DFT results

compound & space group & case & experiment & theory & remark & result \\
\hline
Li2TlPBr6 & R-3 & - & - & PBEsol & without LO-TO splitting & highest optical phonon frequency at Γ 335 cm-1 \\
Y$_2$MnCo$_2$ & Immm & - & - & MACE-MPA-0 (machine-learned potential) & - & cell volume per atom 18.2 Å³ per atom \\
CaY$_4$Se$_7$ & Cm & - & - & r2SCAN & - & ΔE$_f$ -2.20 eV/atom \\
Cu$_2$CdSnSe$_2$Te$_2$ & Fmm2 & - & - & r2SCAN & - & lowest zone-center optical phonon frequency (negative if imaginary) 44.67 cm-1; directionally averaged lattice thermal conductivity κ$_L$ at 300 K 4.054 W/mK; Tr(κ$_L$)/3 at 300 K with zero isotopic mass variance 4.090 W/mK \\
GaCl & Cmcm & +0.8% uniaxial strain along [001] & - & rVV10 & - & lattice parameter along the a axis 3.803 Å; cell length c 4.822 Å; theoretical density 3.391 g/cm^3; average distance from each atom to its closest neighbor 2.466 Å; shortest bond length from Cl to its first coordination sphere 2.466 Å; longest Cl–neighbour distance in the first coordination sphere 2.466 Å \\
NaLa$_2$TaS$_3$O$_3$ & Pc & - & - & PBEsol & doubtful: the cell and its end members may not have kept one structure & energy relative to the composition-weighted average of NaLa$_2$TaO$_6$ and NaLa$_2$TaS$_6$ in their P21/c forms 30.53 meV/atom \\
InAl4BAs6 & P3m1 & - & - & PBEsol & - & Voigt–Reuss–Hill shear modulus 36.82 GPa; E$_{Hill}$ 94.50 GPa; single-crystal elastic constant C11 120.8 GPa; single-crystal elastic constant C12 49.95 GPa; single-crystal elastic constant C13 39.99 GPa; single-crystal elastic constant C33 154.2 GPa \\
InVO$_4$ & Cmcm & - & bulk modulus = 69 GPa (powder, synchrotron X-ray diffraction in a diamond-anvil cell) & PBEsol & - & bulk modulus B$_0$ 82 GPa \\
SrClBr & R-3m & +1% biaxial strain in the (11-20) plane, other dimensions held & - & LDA & - & calculated lowest direct bandgap 4.561 eV \\
W$_2$IrPt & Cmmm & - & - & rSCAN & - & calculated band-gap energy 0.00 eV \\
Rb2PdH6 & Fm-3m & - & - & M05-2X & - & calculated band-gap energy 6.67 eV \\
rock-salt HfN & Fm-3m & - & Poisson's ratio = 0.25 (cubic), Debye temperature = 421 K (calorimetric) & r2SCAN & - & Poisson's ratio ν$_H$ in the Hill approximation 0.255; polycrystalline longitudinal sound velocity 6.117 km/s; v$_t$ (polycrystal) 3.510 km/s; Debye temperature derived from elastic moduli 514.6 K \\
Li$_2$In$_2$S$_3$Se & C2 & - & - & r2SCAN & - & lattice parameter along the a axis 12.72 Å; length of lattice vector b 5.746 Å; cell length c 5.807 Å; theoretical density 3.674 g/cm^3; average distance from each atom to its closest neighbor 2.463 Å; β (conventional cell) 116.9 ° \\
Ba$_2$Sr$_2$Ca$_4$Si$_3$Ge & I4mm & - & - & PBEsol & - & ΔE$_f$ -0.48 eV/atom \\
Si7C & Amm2 & -3% biaxial strain in the (010) plane, other dimensions held & - & Tersoff (force field) & - & energy relative to the unstrained structure 25.63 meV/atom; average in-plane normal stress (+ tensile, − compressive) -8.446 GPa \\
Mg2Al2S3Te2 & P-3m1 & at 4.5 GPa & - & DD-RSH-CAM+SOC & - & calculated band-gap energy 2.69 eV \\
YNi$_2$P$_2$ & P-3m1 & on the lattice of ScNi2P2 & - & r2SCAN & - & electrical resistivity at 300 K 20.6 μΩ·cm \\
W$_2$ZnO$_4$ & Fd-3m & -0.75% biaxial strain in the (111) plane & - & r2SCAN & without LO-TO splitting & highest optical phonon frequency at Γ 759 cm-1 \\
Ti2W2N3 & I4/mmm & - & - & HSE06 & - & calculated band-gap energy 0.00 eV \\
NaCN & Pnma & - & NaCN (Fm-3m): static permittivity = 7.55 (293 K, at 100 kHz) & r2SCAN+D4 & - & static dielectric constant κ 2.7 \\
NaAg$_4$Br$_5$ & I4/mmm & -1.6% biaxial strain in the (001) plane & - & r2SCAN & - & energy relative to the unstrained structure 2.674 meV/atom; average in-plane normal stress (+ tensile, − compressive) -1.147 GPa \\
LaRu$_2$RhB$_2$ & Cmmm & on the lattice of YRu2RhB2 & - & HSE06 & - & calculated band-gap energy 0.00 eV \\
monoclinic WP$_2$ & - & +1.8% shear strain between [100] and [010] & - & HSE06 & - & D(E) averaged from about 0.2 eV below to about 0.2 eV above E$_F$ 0.185 states/eV per atom \\
TaGe$_2$ & P4/nmm & - & TaGe2 (CrSi2 type, P6222): resistivity = 35 μΩ cm (298 K); TaGe2 (P6222): resistivity = 70.5 μΩ cm (298 K) & r2SCAN & - & basal-plane resistivity due to electron-phonon scattering at 300 K 21.05 μΩ·cm; phonon resistivity ρ$_{ph}$ parallel to c at T = 300 K 73.78 μΩ·cm; λ 0.431; 300 K electron mean free path 6.372 nm \\